Simulation summary

Crystal	Space group	Case	Theory	Computed band gap [eV]	lab value
ordered In0.75Al0.25P	Pmm2	on the lattice of In3AlAs4	HSE06	1.27	In0.75Al0.25P (alloy, P63mc): band gap = 2.05 eV (nanostructure, 300 K, cathodoluminescence)
GaAl2Sb3	C2221	-	HSE06	1.54	-
HfTiN2S	I4mm	-1% biaxial strain in the (001) plane	r²SCAN	1.07	-
BiInSe2	R3m	on the lattice of YInSe2	r²SCAN	0.49	-